Q: What does SevenNet-l3i5 (machine-learned potential) give for Nb2RhAu2 intermetallic (space group Immm, #71)?
A: The wavenumber of the lowest-lying optical phonon at the Brillouin zone centre (negative if imaginary) is 38.96 cm⁻¹.

Q: What does SevenNet-l3i5 (machine-learned potential) give for an As atom occupying a S lattice site (next to 2 Ca and 4 Sn) in CaSn3S4 (calcium tin sulfide) (space group Cmmm, #65) (1 out of 16) (remark: doubtful: the cells may differ in a second way, such as a distortion that only some of them made, so their differences needn't come from the stated change)?
A: The substitution energy E_sub is 0.97 eV.

Task: estimate the vdW-DF3-opt1 result for HfPtSi (space group Pnma).
Answer: theoretical VBM–CBM gap 0.00 eV

Q: What does PBEsol give for a Ta atom occupying an Y lattice site (next to 3 N) in Y8CN3 (space group R-3m, #166) (1 out of 32)?
A: The substitution energy E_sub is 1.37 eV.

Task: estimate the SOGGA11 result for neutral Li in an interstitial position in TiSi3TaC5 (space group P3m1, #156) (relative to the pure elements, supercell of 40 atoms).
Answer: defect formation enthalpy ΔHf 0.08 eV

Q: What does BEEF-vdW give for a (10-10) slab of Sc4RuCu2Ga intermetallic (space group R-3m, #166) (6.6 Å thick layer)?
A: The E_vac − EF is 3.64 eV.

Q: What does rVV10 give for B2 ScIr (space group Pm-3m, #221) (remark: doubtful: it includes the strain energy of another functional's geometry)?
A: The enthalpy of formation is -1.05 eV/atom.
Experiment gives it a formation enthalpy of -180 kJ/mol (give or take 0.031, by direct synthesis calorimetry).

Q: What does PBEsol give for Sr3Au2Sn4 intermetallic (space group C2/m, #12)?
A: The density of states within about 0.4 eV of the Fermi energy is 0.403 states/eV per atom, the Hill-averaged shear modulus GH is 25.59 GPa, the Young's modulus (Voigt–Reuss–Hill average) is 65.63 GPa, the VRH Poisson's ratio is 0.282, the longitudinal acoustic velocity (polycrystalline average) is 3.351 km/s and the transverse acoustic velocity vT in polycrystalline form is 1.846 km/s.

Task: estimate the BEEF-vdW result for a neutral vacant Y site (site 3 of 3) in Y5C (yttrium carbide) (space group R-3m, #166) (supercell size: 24 atoms, chemical potential limit: Y-rich) (remark: doubtful: it includes the strain energy of another functional's geometry).
Answer: defect formation enthalpy ΔHf 2.11 eV

Q: What does r2SCAN give for an Al atom occupying a Zn lattice site in ZnAs2 (zinc arsenide) (space group P4_32_12, #96) (1 out of 16)?
A: The unit-cell edge length a is 5.390 angstrom, the unit-cell parameter c is 19.30 angstrom, the average bond length at the dopant site (4 nearest neighbors) is 2.482 angstrom and the ΔV/V (per-atom volumes) is 0.216 %.

Task: estimate the PBEsol result for YMnVSi2 (yttrium manganese vanadium silicide) (space group I-4m2, #119) (remark: doubtful).
Answer: unit-cell edge length a 3.821 angstrom, unit-cell parameter c 10.69 angstrom, calculated density 5.340 g cm⁻³, nearest-neighbor distance averaged over all atoms 2.517 angstrom and minimum nearest-neighbour distance 2.405 angstrom

Q: What does r2SCAN give for a Ge atom occupying a Ga lattice site (site 2 of 2) in In3GaO6 (indium gallium oxide) (space group R-3, #148) (1 out of 4)?
A: The unit-cell edge length a is 8.948 angstrom, the unit-cell parameter c is 10.64 angstrom, the average bond length at the dopant site (6 nearest neighbors) is 1.930 angstrom and the ΔV/V (per-atom volumes) is 0.811 %.

Q: What does HSE06 give for the (100) surface of Sc2Cu2Sn (space group Cmmm) (8.3 Å film)?
A: The E_vac − EF is 4.24 eV.

Q: What does WC give for MgSiO3 (space group Imm2, #44)?
A: The theoretical maximum bandgap in the neighbourhood of the Fermi energy is 4.681 eV and the theoretical highest occupied to lowest unoccupied eigenvalue gap is 4.681 eV.
When MgSiO3 (enstatite, Pbca) is measured, the band gap is 8.8 eV (300 K, normal-incidence specular reflectance).

Q: What does rev-vdW-DF2 give for a 2D sheet of LaOAt (space group P4/nmm, #129) (layer number N = 1)?
A: The theoretical minimum vertical band gap is 3.069 eV.

Q: What does PBEsol give for a Hg atom occupying an Ag lattice site in RaAgSF (space group P4/nmm, #129) (1 out of 8) (remark: doubtful: the moment doesn't fit the electron count, so bands are partly filled on this k-mesh)?
A: The total magnetic moment per cell is 0.775 Bohr magnetons and the maximum atom-resolved spin moment is 0.159 Bohr magnetons.

Q: What does r2SCAN give for CoCuSn2 (space group P-3m1)?
A: The atomic volume is 17.6 Å³ per atom.

Q: What does rVV10 give for a Mo atom occupying a Sb lattice site in SnSb2Te4 (space group R-3m, #166) (1 out of 8)?
A: The total magnetic moment per cell is 3 Bohr magnetons and the maximum atom-resolved spin moment is 2.208 Bohr magnetons.

Q: What does PET-OMat-S (machine-learned potential) give for ZnGa2S2Se2 (space group P1)?
A: The atomic volume is 23.4 Å³ per atom.

Q: What does BEEF-vdW give for Mg3MnN3 (magnesium manganese nitride) (space group Cmcm, #63)?
A: The maximum atom-resolved spin moment is 1.768 Bohr magnetons.

Q: What does r2SCAN+D3(BJ) give for a neutral native S interstitial in Pt3S2Se2Te2 (space group Cm, #8) (36 atoms per supercell)?
A: The largest atomic shift in the host crystal is 1.220 angstrom.

Task: estimate the vdW-DF3-opt2 result for a (110) slab of MgRhCoSi (magnesium rhodium cobalt silicide) (space group F-43m, #216) (8.2 Å thick layer).
Answer: E_vac − EF 4.56 eV

Q: What does HSE06 give for the (001) surface of MgSnSi2O6 (space group C2/c) (10.3 Å film)?
A: The nearest-neighbor distance averaged over all atoms is 1.686 angstrom, the slab thickness between the outermost nuclei is 9.740 angstrom and the minimum nearest-neighbour distance is 1.585 angstrom.

Q: What does r2SCAN give for a Cr atom occupying an Ag lattice site in L12 Ag3In (1 out of 24) (remark: doubtful)?
A: The density of states within about 0.4 eV of the Fermi energy is 0.322 states/eV per atom and the total magnetic moment per cell is 3.867 Bohr magnetons.